First-principles data

crystal  space group  functional  result  experiment
P1 Sc2 Te1  R-3m, no. 166  r2SCAN  bulk modulus B 84 GPa  -
alpha-Ta<sub>2</sub>C  -  r²SCAN, at 300 K with vibrations  mean atomic volume at T = 300 K (r²SCAN, lattice vibrations included) 13.89 Å³/atom  volume 13.77 Å³/atom (293 K, diffraction)